Calculated properties

| formula | symmetry | system | functional | remark | average volume per atom [Å³ per atom] | expt. |
|---|---|---|---|---|---|---|
| MgLa2Ag | Fm-3m | - | PET-OMat-S (machine-learned potential) | - | 30 | - |
| Y3GaO6 | Cmc21 | at 12 GPa | DFT (LDA) | - | 12 | - |
| hcp In | - | - | DFT-PBEsol | - | 26 | In (I4/mmm): volume = 26.02 Å³/atom (diffraction) |
| Cd4HgS5 | R3m, No. 160 | - | PET-OMat-S (machine-learned potential) | - | 26 | - |
| W2GeSi3 | P4/mmm, No. 123 | - | SCAN | - | 14 | - |
| Hf6PtAl2 | P-62m, No. 189 | -2% biaxial strain in the (11-20) plane | DFT-r2SCAN | - | 20 | - |
| MgCu4In | F-43m, No. 216 | - | r2SCAN+SOC | - | 14 | - |
| La2AgCd3 | P-6m2, No. 187 | at 1.5 GPa | OFR2 | - | 24 | - |
| Ba4SeTe3 | Pmmm, No. 47 | at 3 GPa | DFT (LDA) | - | 36 | - |
| BaBi2O4 | Cmcm, No. 63 | - | DFT-HSE06 | - | 17 | - |
| In5GaAs2P2Sb2 | C2, No. 5 | - | DFT-PBEsol | - | 28 | - |
| HfGe3S2Se6 | Pm, No. 6 | - | r2SCAN+D3(BJ) | - | 23 | - |
| CuRhS2 | P-3m1, No. 164 | - | rMS-RPBEl | - | 15 | - |
| Cd3SnS2Te2 | P3m1, No. 156 | at 6 GPa | PET-OMat-S (machine-learned potential) | - | 29 | - |
| HfPd2 | Fmmm, No. 69 | - | DFT-PBEsol | - | 16 | - |
| H2InI3Br2 | P1 | - | r2SCAN+D3(BJ) | - | 34 | - |
| S | Cmme, No. 67 | at 1.5 GPa | r2SCAN+D3(BJ) | - | 22 | S (Fddd) at ambient pressure: volume = 25.76 Å³/atom (298 K, diffraction) |
| BaMgLa2O5 | Immm, No. 71 | - | OFR2 | - | 15 | - |
| As4SOSe4 | Cm, No. 8 | - | r2SCAN+D3(BJ) | - | 23 | - |
| W2Nb | Cmcm | - | PET-OMAD-S (machine-learned potential) | - | 16 | - |
| CaLa2O4 | Fd-3m | - | DFT-PBEsol | - | 18 | - |
| α-Sn | Fd-3m, No. 227 | - | optB88-vdW | - | 37 | volume = 34.19 Å³/atom (diffraction) |
| Au3Si | Pm-3m, No. 221 | - | MACE-MPA-0 (machine-learned potential) | - | 17 | - |
| MnS2 | R-3m, No. 166 | - | optB86b-vdW | - | 18 | MnS2 (Pa-3): volume = 18.76 Å³/atom (diffraction) |
| TiAu2Cu | P4/mmm, No. 123 | - | PET-OMat-S (machine-learned potential) | - | 16 | - |
| ZnO | P63mc, No. 186 | -1% biaxial strain in the (11-20) plane | DFT-PBEsol | - | 12 | - |
| CsIrTe2 | R-3m | +1.5% uniaxial strain along [0001] | DFT-PBEsol | - | 30 | - |
| ZnSiGeO5 | C2/c, No. 15 | - | DFT-PBEsol | - | 10 | - |
| Cs2Ga2SeTe3 | C2, No. 5 | - | PBE0+SOC | - | 39 | - |
| ScZrRuCo | P4mm, No. 99 | - | DFT-HSE06 | - | 16 | - |
| Co7Al | Fm-3m, No. 225 | +0.75% uniaxial strain along [001] | DFT-PBEsol | - | 11 | - |
| WNbS2Se2 | Amm2, No. 38 | - | GFN1-xTB (tight binding) | doubtful: it relaxed to a cell whose proportions differ from the given one's by over 8% | 17 | - |